DFT results

CaRuBeH₆ (P3m1) by HSE06 -> theoretical minimum direct energy gap 4.24 eV
Cu₃AsS₄ (Pmn2₁) by a calculation of effective masses (r2SCAN on HSE06's structure, without spin-orbit coupling) -> smallest principal effective mass of holes 0.70 m₀, hole effective mass in the heaviest direction 1.58 m₀, energy separation to the next band at the valence band maximum 0.06 eV, smallest splitting between the lowest and next conduction bands near the conduction band minimum 0.28 eV, closest approach in energy of the top valence band to the next lower band around the VBM 0.00 eV, r2SCAN mean effective mass m* of the heavier carrier type 1.08 m₀
CaSc₂O₄ (Pnma) by HSE06 -> formation enthalpy -3.53 eV/atom
YAcIn (P6₃/mmc) by PET-OMat, harmonic, on a structure that the potential relaxed and DFT didn't -> lowest Γ-point optical phonon frequency from a machine-learned potential (negative if imaginary) 42 cm^-1, maximum phonon frequency at Γ from a machine-learned interatomic potential (no NAC) 121 cm^-1, MLIP-predicted frequency of the softest cell-doubling mode (negative for an unstable mode) -31 cm^-1, largest imaginary phonon frequency from a machine-learning potential (given as negative, 0 if none) -31 cm^-1, phonon ω_max (MLIP) 127 cm^-1
LaAcI₂Br₄ (Pm) by r2SCAN+rVV10 -> volume per atom 34.8 Å3/atom
LiIn3P2S2 (P-4m2) by r2SCAN+rVV10 -> theoretical EP at the smallest direct gap 5.39 eV, theoretical absorption onset offset E_onset − Eg 0.09 eV
Li4Ni3Zn3 (R-3m) by r2SCAN -> formation enthalpy -0.11 eV/atom
Sn₃Se₂S (P2₁/m) by r2SCAN -> conduction-band density of states effective mass 0.24 m₀, minimum directional electron effective mass 0.15 m₀, electron effective mass in the heaviest direction 0.17 m₀, energy separation to the next conduction band at the CBM 0.55 eV, hole density-of-states effective mass 0.47 m₀, smallest principal effective mass of holes 0.08 m₀
PtBe2 (I4/mmm) by PBE -> volume per atom 10.6 Å3/atom
MgAl₂SiO₆ (R3) by r2SCAN -> magnetization M 0.00 μ_B/atom
Li₅Cu₂Ge₂ (P3̄m1) by r2SCAN+rVV10, for the best-conducting or the mean polarisation -> energy of the first plasmon for the polarisation of highest conductivity or averaged over polarisations 2.46 eV
ThNiH4 (F-43m) by r2SCAN -> density ρ 8.34 g/cc, E_coh 3.77 eV/atom
HfTiV₂Ga₂ (Amm2) by r2SCAN -> magnetization M 0.03 μ_B/atom
ThTi₂O₆ (C2/c) by r2SCAN -> optical dielectric constant 5.24, wavenumber of the lowest optical phonon at the Γ point 76 cm^-1, highest optical phonon frequency for q → 0 including the nonanalytic term 814 cm^-1
SrO (P6₃/mmc) by r2SCAN -> volume per atom 17.1 Å3/atom [observed: SrO (Fm-3m): volume = 14.99 Å³/atom (diffraction)]
CaLuNi(0 0 1) (Pmmn) by RPBE -> adsorption energy of atomic hydrogen at the GGA-RPBE level -0.50 eV
Rb2TeI2Cl4 (C2/m) by r2SCAN+rVV10 -> formation enthalpy -1.29 eV/atom
Li₃NbS₄ (Pm3̄m) by r2SCAN+rVV10 -> magnetization M 0.00 μ_B/atom
BaTe (Pm-3m) by HSE06 -> theoretical minimum direct energy gap 1.71 eV
Hf4CN2S2 (P-3m1) by r2SCAN+rVV10 -> density ρ 10.28 g/cc, decomposition energy ΔEd (compound minus competing phases) 130 meV atom⁻¹, E_coh 7.27 eV/atom, density of states at the Fermi energy 0.21 per eV per atom
Li3GaGeO5 (Pna21) by r2SCAN -> volume per atom 10.6 Å3/atom
Na2LiBN2 (I4/mmm) by HSE06 (remark: without LO-TO splitting) -> highest Γ-point phonon frequency 1664 cm^-1
Ba₂Mg₃Cd (R3̄m) by PBEsol with the coupling to phonons -> Sommerfeld coefficient 33.33 mJ/(mol K²)
LiAuF₆ (R3̄) by r2SCAN -> magnetization M 0.00 μ_B/atom